La2Au (Pnma) / GGA-PBE / average volume per atom 30.8 Å³/atom
CoRhO2(OH)2 (Cm), (401) surface, no spin / r2SCAN+rVV10 / surface energy per unit area 1.14 J/m^2
SrSnF4 (P4/nmm) / r2SCAN+rVV10 / enthalpy of formation -3.36 eV per atom
scandium oxyfluoride (Pca21) / r²SCAN / electronic part of the relative permittivity at the r²SCAN level 3.57
Ni7Cd2B7 (Cmcm) / r²SCAN / average volume per atom 9.6 Å³/atom
Nd3ScTi4O14 (R-3m) / r²SCAN (remark: 4f levels left out) / calculated min. direct gap 3.29 eV
AcNpO4 (C2/m) / r²SCAN / calculated density 9.94 g/cm3 / decomposition energy (negative if stable) 8 meV/atom / cohesive energy (E_coh) 6.76 eV per atom
Fe Σ3(111) with Hf and W / spin-polarised PBE / solute segregation energy -0.959 eV per solute / E_seg (weakest-bound solute) -0.745 eV / grain boundary expansion 1.47 angstrom
RhSn2 (I4/mcm) / r²SCAN / average volume per atom 19.7 Å³/atom; vs experiment: volume 19.37 Å³/atom (diffraction)
MgH2F4 (Fdd2) / r²SCAN / enthalpy of formation -2.57 eV per atom
HfCu2 (I4/mmm) / r²SCAN / magnetic moment 0.00 μ_B/atom
Ni5CuSi2 (P4/mmm) / GGA-PBE / enthalpy of formation -0.39 eV per atom
Li2MgO2 (P-3m1), F_O / the study of a defect (r2SCAN, against HSE06's band edges) / defect formation enthalpy at mid-gap EF under the growth conditions most favourable to the defect 0.19 eV
PbSnF8 (Cmmm) / HISS / calculated HISS band gap 5.29 eV / calculated HISS minimum direct gap minus fundamental gap 0.13 eV
Pd2ZrAl (R-3m), no spin / r²SCAN / enthalpy of formation -0.83 eV per atom
Na2PtC2 (P-3m1) / HSE / calculated min. direct gap 1.00 eV
BaAgScTe3 (Pnma) / r2SCAN+rVV10 / magnetic moment 0.00 μ_B/atom
H3SiNMe2 precursor at a process temperature of 100 °C / PySCF (B3LYP, small basis) / energy of reaction on the oxide -0.55 eV / log10(coated area/total area) for the slower surface -9.41
Rb2Pb(SeO3)2 (R-3m) / r²SCAN / shallow-donor binding energy in the hydrogenic effective-mass approximation 69.62 meV / effective Bohr radius of a hydrogenic donor 8.7 angstrom / static permittivity εs in the screened Coulomb potential of a point charge 13.1
{Ca8Y4}[Hf8](Al12)O48:Ce / ΔSCF with PBEsol / emission photon energy 2.765 eV
Ni3Pb2As2 (P-3m1) / r²SCAN / calculated density 9.57 g/cm3 / cohesive energy (E_coh) 3.77 eV per atom / D(EF) 0.382 per eV per atom
RbLaBe4N4 (P4/nbm), Va_N^0, nitrogen-rich environment / r²SCAN / formation energy E_f 4.47 eV
ZnTe doped to 10^16 cm⁻³ with sodium, grown at 1000 °C in 10^−1 bar of hydrogen with the anion chemical potential a fraction 1 of the way from the anion-poor to the anion-rich limit, and subsequently annealed at 500 °C / VASP (PBEsol) / log₁₀ of the free-hole density nh in cm⁻³ 19.50 / thermal ionisation energy of the acceptor 0.0447 eV
Na2SrCaAs2 (P4/nmm) / HSE / calculated min. direct gap 1.46 eV
Rh/Ru(0001) at 170 °C and 100 Pa / VASP (RPBE) / minimum site-exchange energy with the second layer 0.35 eV / activation energy for O + H 1.23 eV / energy barrier for the OH + H reaction 0.88 eV / log10 t_clean (t_clean in seconds) 1.73
ZrPtAu (Cmcm) / r2SCAN+rVV10 / calculated density 14.98 g/cm3 / cohesive energy (E_coh) 6.23 eV per atom / D(EF) 0.319 per eV per atom
K2Ca(CN2)2 (P-4) / HSE / enthalpy of formation -0.52 eV per atom
β-tungsten monoboride (Cmcm) / r²SCAN / enthalpy of formation -0.36 eV per atom; vs experiment: WB (tetragonal, I41/amd): formation enthalpy -71.1 kJ/mol (298 K)
KIr2P2 (I4/mmm) / GGA-PBE / calculated VBM–CBM gap 0.00 eV
TlHf2Te4 (P-3m1) / r2SCAN+rVV10 / enthalpy of formation -0.83 eV per atom
K2HfCl6 (P21/c) / r2SCAN+rVV10 / calculated density 3.17 g/cm3 / decomposition energy (negative if stable) -103 meV/atom / cohesive energy (E_coh) 4.15 eV per atom
La2MgSn2 (P4/mbm) / r²SCAN / average volume per atom 30.4 Å³/atom